{"compound": "Hf₄NbMoC₅N", "space_group": "P1", "method": "DFT (PBEsol)", "atomic volume [Å^3/atom]": 11.5}
{"compound": "(001) NiCu₂Sn₄ surface", "space_group": "C2/m", "system": "d_slab = 15.4 Å", "method": "r2SCAN meta-GGA", "electron work function [eV]": 4.18}
{"compound": "Hf5S8Se2", "system": "sheet", "method": "HSE12s", "ionization potential (IP) [eV]": 6.84}
{"compound": "(001) Nb₂W surface", "space_group": "I4/mmm", "system": "d_slab = 14.6 Å", "method": "DFT (PBEsol)", "DOS near EF (about ±0.2 eV) [states/eV per atom]": 1.101}
{"compound": "(112̄0) Ca₂Mg₂Cu surface", "space_group": "R3̄m", "system": "d_slab = 10.4 Å", "method": "r2SCAN meta-GGA", "calculated E_gap [eV]": 0.00}
{"compound": "SrBi₂O₆", "space_group": "P3̄1m", "system": "Cu(Bi) center, site fraction 1/6", "method": "DD-PBE0", "calculated largest spacing between adjacent energy levels near the Fermi level [eV]": 2.914, "calculated HOMO-LUMO gap [eV]": 2.914, "experiment": "undoped SrBi2O6 (P-31m): optical gap = 2.0 eV (diffuse reflectance)"}
{"compound": "Pt₄Ni₃Al₂", "space_group": "C2/m", "system": "Pd(Pt) center (next to 4 Al, 4 Ni and 4 Pt), site fraction 1/16", "method": "r²SCAN+rVV10", "DOS near EF (about ±0.4 eV) [states/eV per atom]": 0.951}
{"compound": "KAsF6", "space_group": "C2/m", "system": "(001) surface, 4.2 Å film", "method": "HSE12", "calculated minimum direct band gap [eV]": 9.338}
{"compound": "BaCaNi", "space_group": "P21/m", "system": "(010) surface, 6.2 Å film", "method": "r2SCAN meta-GGA", "nearest-neighbor distance averaged over all atoms [Å]": 2.665, "geometric slab thickness excluding atomic radii [Å]": 4.853, "minimum nearest-neighbour distance [Å]": 2.275}
{"compound": "La₂Pt₄Al₃Sn", "space_group": "P4̄m2", "method": "r²SCAN-L", "DOS near EF (about ±0.4 eV) [states/eV per atom]": 0.578}
{"compound": "(112̄0) MgCdZn₂Te₄ surface", "space_group": "R3m", "system": "d_slab = 8.8 Å", "method": "r2SCAN meta-GGA", "ionization potential (IP) [eV]": 5.64}
{"compound": "HfNb₃WC₅", "space_group": "R3m", "system": "substitutional vanadium on the hafnium site, site fraction 1/4", "method": "HSE06 hybrid DFT", "remark": "doubtful: the cells may differ in a second way, such as a distortion that only some of them made, so their differences needn't come from the stated change", "DOS near EF (about ±0.4 eV) [states/eV per atom]": 0.285}
{"compound": "Mg₂CoAl₃", "space_group": "P6₃/mmc", "system": "V(Mg)⁰ center, 36-atom supercell, referenced to the pure elements", "method": "DFT (PBEsol)", "formation energy [eV]": 1.74}
{"compound": "In8P3As5", "space_group": "R3m", "system": "neutral P-on-In antisite (site 2 of 8), 48-atom cell, from the pure elements", "method": "HSE06 hybrid DFT", "remark": "doubtful: it includes the strain energy of another functional's geometry", "formation energy [eV]": 2.75}
{"compound": "Hf2NbGe", "space_group": "P4/mmm", "system": "(110) surface, 7.4 Å film", "method": "vdW-DF3-opt2", "DOS near EF (about ±0.2 eV) [states/eV per atom]": 0.960}
{"compound": "CaRhBi2", "space_group": "P4/nmm", "method": "r2SCAN meta-GGA", "DOS near EF (about ±0.4 eV) [states/eV per atom]": 0.575}
{"compound": "Hg₂Zn₂SeTe₃", "space_group": "Pm", "system": "I(Se) center (site 1 of 2), site fraction 1/4", "method": "r²SCAN+D3(BJ)", "substitutional energy [eV]": 0.62}
{"compound": "KBa₃Nb₄O₁₂", "space_group": "P4/mmm", "system": "V(Nb)⁰ center, 40-atom supercell", "method": "r²SCAN+SOC", "DOS near EF (about ±0.4 eV) [states/eV per atom]": 0.104}
{"compound": "SmCu₂In", "space_group": "Fm3̄m", "method": "DFT (PBEsol)", "remark": "not the ground state", "atomic volume [Å^3/atom]": 18.4, "experiment": "volume = 19.07 Å³/atom (diffraction)"}
{"compound": "double perovskite Sr2AlTaO6", "space_group": "Fm-3m", "system": "H substituting for O, 1 in 24", "method": "SOGGA11", "substitutional energy [eV]": 5.56}
{"compound": "Pt4Pd3", "space_group": "Immm", "system": "neutral Pd vacancy (next to 6 Pd and 6 Pt), 35-atom cell, Pd-rich", "method": "DFT (PBEsol)", "formation energy [eV]": 1.36}
{"compound": "BaSr₃Se₃Te", "space_group": "Immm", "method": "DFT (PBEsol)", "remark": "doubtful", "conduction-band effective mass [mₑ]": 0.36}
{"compound": "Lu₂Si₂O₇", "space_group": "C2/m", "system": "Rh(Si) center, 25% Rh-doped", "method": "HSE06 hybrid DFT", "calculated largest spacing between adjacent energy levels near the Fermi level [eV]": 2.523, "calculated HOMO-LUMO gap [eV]": 2.523, "M_tot per cell [μ_B]": 1, "maximum site-projected spin moment [μ_B]": 0.514, "experiment": "undoped Lu2Si2O7 (C2/m): optical gap = 7.15 eV (10 K, exciton peak in synchrotron VUV luminescence excitation)"}
{"compound": "Hf₂NiCu₃Ga₂", "space_group": "P3m1", "method": "rev-vdW-DF2", "DOS near EF (about ±0.4 eV) [states/eV per atom]": 0.449}
{"compound": "TiIrRhGa", "space_group": "I4̄m2", "system": "Rh(Ti)⁰ center, 32-atom supercell, referenced to the pure elements", "method": "DFT (PBEsol)", "formation energy [eV]": 2.24}
{"compound": "AgNbO3", "space_group": "Pm-3m", "method": "DD-r²SCANH+SOC", "calculated E_gap [eV]": 2.94, "experiment": "AgNbO3 (perovskite): band gap = 2.8 eV"}
{"compound": "LaY₅Bi₆", "space_group": "C2/m", "method": "optB88-vdW", "DOS near EF (about ±0.4 eV) [states/eV per atom]": 0.160}
{"compound": "ScGe", "space_group": "I4₁/amd", "method": "DFT (PBEsol)", "atomic volume [Å^3/atom]": 18.6}
{"compound": "TiNbMo₄Ru₂", "space_group": "R3̄m", "method": "PET-MAD-S 1.6 (machine-learned potential)", "polycrystalline shear modulus in the Voigt-Reuss-Hill approximation [GPa]": 79.70, "Hill-averaged Young's modulus [GPa]": 210.1, "C11 [GPa]": 296.5, "C12 [GPa]": 137.9, "C13 [GPa]": 143.2, "C33 [GPa]": 292.0}
{"compound": "URhGa₅", "space_group": "P4/mmm", "system": "Ta(U) center, site fraction 1/4", "method": "mBEEF", "DOS near EF (about ±0.4 eV) [states/eV per atom]": 0.759, "spin polarization around the Fermi energy [%]": 42.12, "M_tot per cell [μ_B]": 5.706, "maximum site-projected spin moment [μ_B]": 1.956}
{"compound": "In₇Te₁₀", "space_group": "R32", "system": "Mo(In) center (site 1 of 3), site fraction 1/14", "method": "r²SCAN+rVV10", "remark": "doubtful: a missing or small moment may come from starting with too little spin, or none", "M_tot per cell [μ_B]": 1, "maximum site-projected spin moment [μ_B]": 0.947}
{"compound": "TaNi9Zn2", "space_group": "P4/mmm", "system": "Mg substituting for Zn, 1 in 8", "method": "r2SCAN meta-GGA", "DOS near EF (about ±0.4 eV) [states/eV per atom]": 0.656, "spin polarization around the Fermi energy [%]": -47.67, "M_tot per cell [μ_B]": 8.732, "maximum site-projected spin moment [μ_B]": 0.507}